Computed values

Calculations on trigonal Mg$_{2}$Al$_{2}$Se$_{5}$ in P$\bar{3}$m1, #164 with evGW0@PBEsol yield a calculated band gap of 2.75 eV. Calculations on a thin film exposing the (001) face of Ca$_{8}$Mg$_{2}$Rh (film thickness ~13 Å, plane indexed on the ordered lattice, Ba replacing the outermost Ca atoms) with HSE06 yield a calculated band gap of 0.00 eV. Calculations on the orthorhombic cadmium diarsenide (110) surface in Pna2$_{1}$, #33 (thickness t = 9.9 Å) with HSE06 yield a calculated band gap of 1.58 eV. As measured, bulk CdAs2 (I4122) has a band gap of 1.0 eV (approximate value, crystalline). With HISS+SOC, we obtain for the (110) surface of GaAlSb2 in I-42d (13.0 Å film) a calculated band gap of 1.23 eV. Calculations on an ultrathin sheet of rhombohedral TiVSnS$_{6}$ in R3, #146 (number of layers: 1) with r2SCAN+rVV10 yield a calculated band gap of 0.00 eV. Calculations on the (010) surface of Ag5Cu4 in Fmm2 (17.6 Å film) with HSE06 yield a calculated band gap of 0.00 eV. With HSE06, we obtain for the trigonal WCr$_{3}$Al$_{2}$C$_{2}$ (11$\bar{2}$0) surface in P3m1, #156 (thickness t = 7.2 Å) a calculated band gap of 0.00 eV. Calculations on an ultrathin sheet of trigonal Ge$_{2}$Bi$_{2}$Se$_{5}$ in P$\bar{3}$m1, #164 (2-layer stack) with HSE06 yield a calculated band gap of 0.88 eV. With HSEsol, we obtain for tetragonal Zr$_{4}$VIrGa$_{2}$ in I4/mmm, #139 a calculated band gap of 0.00 eV. With BEEF-vdW, we obtain for Sc2Rh4ZnGa in P4/mmm a calculated band gap of 0.00 eV. Calculations on an ultrathin sheet of orthorhombic Pb$_{5}$SnSe$_{6}$ in Amm2, #38 (2-layer stack) with rSCAN yield a calculated band gap of 1.23 eV. With r2SCAN+D3(BJ)-ATM, we obtain for the (10-10) surface of BaO in P63/mmc (3.9 Å film) a calculated band gap of 2.28 eV. As measured, bulk BaO (rocksalt, Fm-3m) has a band gap of 4.0 eV. Calculations on orthorhombic TiNb$_{3}$Ga$_{2}$ in Cmmm, #65 with r²SCAN yield a calculated band gap of 0.00 eV. Calculations on tetragonal Ta$_{4}$Rh in I4/m, #87 with HSE06 yield a calculated band gap of 0.00 eV. With r²SCAN, we obtain for the tetragonal MnFe$_{2}$Pt (100) surface in I4/mmm, #139 (thickness t = 5.4 Å) (remark: not the ground state) a calculated band gap of 0.00 eV. Calculations on the tetragonal LiBaBi (100) surface in P4/nmm, #129 (thickness t = 14.9 Å) with HISS yield a calculated band gap of 1.28 eV. With HSE06, we obtain for monoclinic Mg$_{2}$Cd$_{4}$S$_{4}$TeSe in Cm, #8 a calculated band gap of 2.30 eV. With r2SCAN+SOC, we obtain for the tetragonal Ba$_{2}$Sc$_{2}$Sb$_{2}$P (100) surface in I4/mmm, #139 (thickness t = 4.9 Å) a calculated band gap of 0.00 eV. Calculations on an ultrathin sheet of α-zirconium nitride chloride (number of layers: 1) with evGW0@PBEsol yield a calculated band gap of 3.68 eV. When bulk ZrNCl (R-3m) is measured, the band gap is 2.5 eV. With HSE06, we obtain for the hexagonal Co$_{5}$Cu (11$\bar{2}$0) surface in P$\bar{6}$m2, #187 (thickness t = 3.7 Å) a calculated band gap of 0.00 eV. With PBEsol, we obtain for V11Cr in Cmmm a calculated band gap of 0.00 eV. With PBEsol+DMFT, we obtain for a sheet of NiI3 in R-3 (1 layer) a calculated band gap of 0.00 eV. With MS-B86bl, we obtain for a thin film exposing the (100) face of Ta$_{2}$WTiC$_{4}$ (approx. thickness 9 Å, Hf instead of the outermost Ti) a calculated band gap of 0.00 eV. Calculations on the wolframite-type iron vanadate (001) surface in P2/c, #13 (thickness t = 4.8 Å) with r²SCAN (remark: not the ground state) yield a calculated band gap of 1.33 eV. Experiment gives bulk FeVO4 (phase I, P-1) a band gap of 2.1 eV. Calculations on tetragonal PtIn$_{5}$ in I4/mcm, #140 with HISS yield a calculated band gap of 0.00 eV. Calculations on the trigonal BaFeTeO$_{6}$ (11$\bar{2}$0) surface in P312, #149 (thickness t = 5.1 Å) with HISS yield a calculated band gap of 3.79 eV. Calculations on the monoclinic Sc$_{6}$Sb$_{3}$AsSe$_{2}$ (010) surface in C2/m, #12 (thickness t = 5.9 Å) with PBEsol yield a calculated band gap of 0.00 eV. With LDA, we obtain for Co2Ni3Pt5Cu6 in P1 a calculated band gap of 0.00 eV. With PBEsol, we obtain for the orthorhombic InGa$_{4}$P$_{4}$Sb (100) surface in Imm2, #44 (thickness t = 4.0 Å) a calculated band gap of 1.50 eV. With PBEsol, we obtain for the L12 VPd$_{3}$ (111) surface (thickness t = 4.4 Å) a calculated band gap of 0.00 eV. Calculations on monoclinic Al$_{2}$In$_{4}$N$_{5}$As in Cm, #8 with HSE06 yield a calculated band gap of 0.95 eV. With BEEF-vdW, we obtain for orthorhombic MgCoCuO$_{3}$ in Pmn2$_{1}$, #31 a calculated band gap of 0.00 eV.